DFT results

crystal & space group & case & measured & method & remark & result \\
\hline
Cu3VO4 & I-42m & - & optical gap 1.17 eV (roughly, at an unstated temperature, by diffuse reflectance, on a powder) & r²SCAN+U & - & calculated least direct gap 1.27 eV \\
NaTa6Nb2Ge8Sb8 & P4/nmm & - & - & r²SCAN+rVV10 & - & density 9.78 g/cm³; energy above competing phases 36 meV/atom; cohesive energy 5.05 eV/atom; states at Fermi level 0.33 per eV per atom \\
calcium zinc hafnium oxide CaZnHf2O6 & R-3 & (0001) surface & - & the study of adsorption in HSE06 (starting from r²SCAN's structures) & - & adsorption energy of F by HSE06 2.58 eV \\
Sc2CoGa intermetallic & Fm-3m & (331) surface & - & DFT-r2SCAN & - & surface energy 1.7 J/m² \\
GdAs31Te16Se32 & Cm & - & - & r²SCAN+rVV10 & - & formation energy -0.1 eV per atom \\
Cr8PaSn8As7O48 & Cmm2 & - & - & r²SCAN+U & - & density 6.28 g/cm³; energy above competing phases 48 meV/atom \\
Ir6BeGa4Al intermetallic & P21 & (10-1) surface & - & DFT-r2SCAN & - & surface energy 2.0 J/m² \\
GeSi3 & R-3m & (01-15) surface & - & r²SCAN+rVV10 & - & work function 4.9 eV \\
Cs2Zr9Ir12Al5Sb2 & P-4m2 & - & - & DFT-r2SCAN & the magnetic order is undecided & largest atomic moment 0.38 μB; magnetisation 0.10 T; size of the spin polarisation at Fermi level 9 %; lead of parallel spins over the best other order 0.0 meV per magnetic atom \\
tungsten diboride & Pmmn & - & - & DFT-r2SCAN & - & shear modulus 253 GPa; Young's modulus 600 GPa \\
MgPtV2O8 & C2/m & - & - & r²SCAN+U & - & shear modulus 50 GPa; Young's modulus 126 GPa \\
CuSn2As3 & Cc & - & - & r²SCAN+rVV10 & - & bulk modulus 66 GPa \\
PbHfS3 & Pnma & - & - & DFT-r2SCAN & - & shear modulus 21 GPa; Young's modulus 51 GPa \\
platinum aluminum oxide Pt5Al6O12 & P-62m & - & - & DFT-r2SCAN & - & shear modulus 99 GPa; Young's modulus 254 GPa \\
Cu2B2O5 & P-1 & - & - & r²SCAN+U+rVV10 & - & volume 10 Å³ per atom \\
YSiBO5 & P3121 & - & - & DFT-HSE06 & - & calculated band gap 6.7 eV \\
Co2VSi & Fm-3m & - & - & DFT-r2SCAN & - & volume 11 Å³ per atom \\
potassium bismuthate & Pnma & - & - & BEEF-vdW & - & magnetic moment 0.0 μB per atom \\
gadolinium iodide & R-3 & - & - & r²SCAN+U, at the ground state's structure & - & estimated depth of Ce³⁺'s 5d level below the conduction band 0.33 eV \\
CsCuTe & Pmma & - & - & HSEsol & - & magnetic moment 0.0 μB per atom \\
Sr2PtTiO6 & P21/c & - & - & DFT-r2SCAN & - & formation energy -2.6 eV per atom \\
SrNi4Sb2 & I4/mcm & - & - & DFT-r2SCAN & - & magnetic moment 0.0 μB per atom \\
Cu3O2(O2) & P-1 & - & - & r²SCAN+U+rVV10 & - & density 6.25 g/cm³; energy above competing phases 144 meV/atom \\
K2CuZnAlTe4 & I222 & - & - & r²SCAN+rVV10 & - & mean surface energy of the equilibrium shape 0.36 J/m²; share of the equilibrium shape on its main form of face 39 %; flatness of the equilibrium shape 1.12; elongation of the equilibrium shape 1.35; sphericity of the equilibrium shape 0.92; formation energy of a 5 nm particle -0.666 eV per atom \\